Simulation summary

MACE-MPA-0+D3(BJ) (machine-learned potential) run on PtSnSe₂S₂, ultrathin sheet, +3% biaxial strain in its plane (remark: without LO-TO splitting) finished: highest zone-center phonon frequency = 302 cm⁻¹
r²SCAN run on orthorhombic SnGe₉ (#44), -2% biaxial strain in the (100) plane finished: longest distance from Sn to its first shell of neighbours = 2.596 Å, strain normal to the (100) plane = 0.945 %
LDA (VWN) run on trigonal Re₂S₃Te (#156) finished: density of states within about 0.2 eV of the Fermi level = 0.798 states/eV per atom, spin polarisation near the Fermi level = 7.14 %, largest spin moment on one atom = 0.192 μB
r²SCAN run on gamma-Sn₃N₄, at 6 GPa (remark: doubtful) finished: hole mass (harmonic mean over directions) = 0.833 m_e
rigid-ion Morse (force field) run on hexagonal SrO (#194), started as P63/mmc finished: energy relative to the rocksalt structure = 152.3 meV/atom
PBE run on monoclinic Co₅Ru₃Si₈ (#8) finished: density of states within about 0.4 eV of the Fermi level = 0.517 states/eV per atom, spin polarisation near the Fermi level = -7.01 %, largest spin moment on one atom = 0.246 μB
MACE-MPA-0 (machine-learned potential) run on cubic CuNa₃Br₄ (#215) finished: volume = 33 Å³ per atom
MS2 run on half-Heusler SnPtZr finished: shear modulus (Hill average) = 72.07 GPa, Young's modulus (Hill average) = 186.6 GPa, elastic constant C11 = 236.5 GPa, elastic constant C12 = 108.6 GPa, elastic constant C44 = 78.05 GPa
PBEsol run on rhombohedral HgCsAs₃O₆ (#146), +2% biaxial strain in the (0001) plane (remark: doubtful: two programs disagree under PBEsol) finished: mean electron effective mass = 1.17 electron masses
WC run on tetragonal Bi₃Ga₂In (#119) finished: density of states within about 0.2 eV of the Fermi level = 0.151 states/eV per atom
PBE run on LuNbS6, sheet, -1.5% uniaxial strain in its plane, at right angles to a shortest lattice vector finished: work function = 5.8 eV
LDA run on rhombohedral SiSn (#166) finished: density of states within about 0.2 eV of the Fermi level = 0.185 states/eV per atom, mean Fermi velocity = 4.533 10⁵ m/s, shear modulus (Hill average) = 29.14 GPa, Young's modulus (Hill average) = 75.14 GPa, elastic constant C11 = 89.98 GPa, elastic constant C12 = 40.13 GPa
GLLB-SC run on monoclinic GeSi₅N₈ (#6), +1.6% uniaxial strain along [100] finished: theoretical smallest direct gap = 6.157 eV
PET-MAD-S 1.6 (machine-learned potential) run on GeSi4C5 (R3m) finished: formation energy = -0.2 eV per atom
WC run on tetragonal ScSr₂AsO₆ (#123) (remark: doubtful: it includes the strain energy of another functional's geometry) finished: formation energy = -2.7 eV per atom
GFN1-xTB (tight binding) run on trigonal SiGe (#156), +2% uniaxial strain along [0001] finished: lowest optical phonon at the zone centre (negative if imaginary) = 56.87 cm⁻¹
PBEsol run on tetragonal Ni₃La₄O₁₀ (#139), +0.5% uniaxial strain along [001] (remark: doubtful) finished: net magnetic moment = 0.0 μB per atom
SevenNet-l3i5 (machine-learned potential) run on cubic AlFeLa₂O₆ (#225), at 3 GPa finished: volume = 11 Å³ per atom
PBE run on cubic Al₄GaHgSe₈ (#216) finished: volume = 24 Å³ per atom
PBEsol run on trigonal HgCd₃S₄ (#156) finished: mean electron effective mass = 0.07 electron masses
PET-MAD-S 1.6 (machine-learned potential) run on orthorhombic TiZrSi₄ (#22) finished: volume = 15 Å³ per atom
GW (G0W0@PBE) run on tetragonal HgCdS₂ (#115) finished: theoretical band gap = 0.7 eV
PBEsol run on Ti2PtNiSi2 (P21/m) (remark: doubtful: the average over energy may be far from the value at the Fermi level itself, and can even change the other way) finished: density of states within about 0.4 eV of the Fermi level = 0.515 states/eV per atom
PBEsol run on monoclinic B₂Nb₂SO₇ (#8), -1% biaxial strain in the (010) plane finished: hole mass (harmonic mean over directions) = 1.256 m_e, energy relative to the unstrained cell = 3.241 meV/atom, mean in-plane stress, positive in tension = -4.795 GPa
PBE run on NbVO5 (Cm), at 12 GPa finished: hole mass (harmonic mean over directions) = 1.889 m_e
LDA run on rocksalt KCl (#225) finished: theoretical band gap = 4.8 eV [expt.: band gap = 8.5 eV]
GFN1-xTB (tight binding) run on monoclinic AlGa₃O₆ (#8), +1.6% biaxial strain in the (001) plane finished: energy relative to the unstrained cell = 4.307 meV/atom, mean in-plane stress, positive in tension = 3.799 GPa
MACE-MPA-0 (machine-learned potential) run on rhombohedral Al₃GaIn₃Sb₇ (#160) finished: elastic constant C44 = 17.62 GPa
PBEsol run on NaCl-type HgS, at 8 GPa finished: theoretical band gap = 0.0 eV [expt.: HgS (α (cinnabar, hexagonal), P3121) at ambient pressure: band gap = 2.0 eV]
SevenNet-l3i5 (machine-learned potential) run on orthorhombic SnSiO₄ (#65), +0.5% biaxial strain in the (010) plane finished: energy relative to the unstrained cell = 1.052 meV/atom, mean in-plane stress, positive in tension = 3.277 GPa
PBE run on rhombohedral Sn₂ZnCdO₆ (#146) (remark: doubtful: it includes the strain energy of another functional's geometry) finished: formation energy = -1.4 eV per atom
PBE0 run on tetragonal CdCs₂F₂Cl₂ (#123) finished: theoretical smallest direct gap = 5.970 eV